DFT results

HISS run on SrCuSi (space group P63/mmc) finished: calculated E_gap = 0.00 eV
HSE06 run on In4AlPAs4 (space group Imm2), +1% uniaxial strain along [100] finished: calculated E_gap = 0.92 eV
HSEsol run on LiSr2AgAs2 (space group P-6m2), on the lattice of LiSr2AgP2 finished: calculated E_gap = 1.04 eV
optB88-vdW run on La2GaTe (space group R-3m) finished: calculated E_gap = 0.00 eV
HSE06 run on ordered Ba0.5Ca0.5N2 (space group C2), -3% biaxial strain in (001), no Poisson relaxation finished: calculated E_gap = 0.00 eV
r2SCAN run on Bi4PbSnZnBe (space group I-4) finished: calculated E_gap = 0.00 eV
LDA run on ZnPdScY (space group Amm2) finished: calculated E_gap = 0.00 eV
HSE06 run on Cd2YSbO6 (space group R3), same cell size and shape as YCd2AsO6 finished: calculated E_gap = 4.01 eV
PBEsol+DMFT run on CrV2S6 (space group P-31m) finished: calculated E_gap = 0.00 eV
WC run on ScK2SbTe3S (space group Pm), +2.4% [001] uniaxial strain finished: calculated E_gap = 1.41 eV
MS1 run on Pb4SSe2Te (space group Cmmm) finished: calculated E_gap = 0.43 eV
HISS+SOC run on CdMg5S2Se4 (space group P1) finished: calculated E_gap = 3.79 eV
WC run on TlLaHgBr6 (space group P312), at 1 GPa finished: calculated E_gap = 1.92 eV
HSE06 run on Li4Ge4AsP3 (space group R3m) finished: calculated E_gap = 0.72 eV
PBEsol run on CuAl2-type NiTa2, (100) plane strained biaxially by +1% finished: calculated E_gap = 0.00 eV; vs expt.: unstrained NiTa2 (C16, I4/mcm): band gap 0 eV (a metal, no gap)
HSE06 run on GaAl3N3Bi (space group P3m1) finished: calculated E_gap = 0.00 eV
HSE12s run on AlPd (space group P2_13), [110], [001] shear strain component = +1.5% finished: calculated E_gap = 0.00 eV
HISS run on Ba2ScSnO6 (space group Fm-3m) finished: calculated E_gap = 0.00 eV
PBEsol+D3(BJ) run on Ag3PS4 (space group Pmn21), +1.5% biaxial strain in the (001) plane finished: calculated E_gap = 0.93 eV; vs expt.: unstrained Ag3PS4 (Pmn21): band gap 2.43 eV (powder, diffuse reflectance)
LDA run on Ga2MgSe4 (space group P-42m), same cell size and shape as MgAl2Se4 finished: calculated E_gap = 1.21 eV; vs expt.: unstrained Ga2MgSe4 (defect chalcopyrite-like, tetragonal, I-4): band gap 2.96 eV (powder, 300 K, UV-Vis-NIR diffuse reflectance)
SCAN+rVV10 run on In3AlP3As (space group Amm2), +1.2% biaxial strain in the (010) plane finished: calculated E_gap = 1.12 eV
MGGAC run on SnAg2MgTe4 (space group I-4) finished: calculated E_gap = 1.33 eV
HSE06 run on Ru2HfSc2 (space group P-3m1) finished: calculated E_gap = 0.00 eV
r²SCAN0 run on BiInO3 (space group Pna21), +1% biaxial strain in the (010) plane finished: calculated E_gap = 5.27 eV